Simulation summary

GaZn2Rh6Hf3 (Immm) / r2SCAN meta-GGA / volume: 15.2 Å³/atom
PbSn3Si2 (Imm2) / r²SCAN+rVV10 / volume: 30.3 Å³/atom
PtRh3 (Pmm2) / DFT-LDA / volume: 13.7 Å³/atom
Hf2Mo3Cr (R-3m) / HSE06 hybrid DFT / volume: 17.0 Å³/atom
AlAuTi (F-43m) / r2SCAN meta-GGA / volume: 18.6 Å³/atom
ScV2B6 (P6/mmm) / DFT (PBEsol) / volume: 8.3 Å³/atom
CdPb3Te4 (C2/m) / PET-OMAD-S (machine-learned potential) / volume: 31.7 Å³/atom
SnCd2O4 (C2/m) / PET-OMAD-S (machine-learned potential) / volume: 13.4 Å³/atom [experiment: SnCd2O4 (Pbam): volume = 12.51 Å³/atom (diffraction)]
Ag2Au (C2/m), -2.25% equibiaxial strain in (001) / HSE06 hybrid DFT / volume: 17.3 Å³/atom
PtPdTe2 (Pmmm) / r2SCAN meta-GGA / volume: 26.8 Å³/atom
Hg3MgSTe3 (Amm2) / PET-OMat-S (machine-learned potential) / volume: 33.7 Å³/atom
In2Ag2Se3S (Pm), uniaxial strain ε = +1% along [010] / DFT (PBEsol) / volume: 26.7 Å³/atom
ordered Mg0.5Zn0.5Ag (Fm-3m) / OFR2 / volume: 16.2 Å³/atom [experiment: volume = 16.78 Å³/atom (diffraction)]
ordered In0.5Al0.5Sb (R3m) / optPBE-vdW / volume: 33.6 Å³/atom
Pb2Cs2O3 (R-3m) / r²SCAN0 / volume: 26.8 Å³/atom
Sn3Si6C (Cm) / HSE06 hybrid DFT / volume: 21.7 Å³/atom
Al2GaAs3 (P6_3mc) / r2SCAN meta-GGA / volume: 22.9 Å³/atom
Rb2H2Te (C2/c) / DFT-LDA / volume: 27.8 Å³/atom
ScCoRhSi2 (I-4m2) / HSE06 hybrid DFT / volume: 14.3 Å³/atom
Ca2Sr2BaO5 (C2/m) / r2SCAN meta-GGA / volume: 16.6 Å³/atom
Ga4P3As (P3m1) / DFT (PBEsol) / volume: 20.7 Å³/atom
Cd3S2Te (Imm2) / HSE06 hybrid DFT / volume: 28.4 Å³/atom
Cd2C (Fm-3m) / DFT-LDA / volume: 15.7 Å³/atom
2H-SnS2 (P-3m1) / DFT-LDA / volume: 21.6 Å³/atom
W6IrAl (Pm-3) / PET-OMat-S (machine-learned potential) / volume: 15.8 Å³/atom
ordered Ge0.5Si2.5C (Pmm2) / r2SCAN meta-GGA / volume: 14.9 Å³/atom
In2YRbI6 (R3) / PET-MAD-S 1.6 (machine-learned potential) / volume: 47.9 Å³/atom
β-SeO2 (Pmc2_1) / HSE06+D3(BJ) / volume: 14.1 Å³/atom [experiment: SeO2 (P42/mbc): volume = 14.75 Å³/atom (286 K, diffraction)]
InGaAl2Sb2As2 (Cm), +1.2% uniaxial strain along [010] / PET-MAD-S 1.6 (machine-learned potential) / volume: 27.3 Å³/atom
LaCu2Ni3 (P6/mmm) / SG4 / volume: 14.2 Å³/atom
Nb3MoV8 (P-4m2) / DFT (PBEsol) / volume: 14.5 Å³/atom
Co2VTaSb2 (P-4m2) / DFT (PBEsol) / volume: 16.7 Å³/atom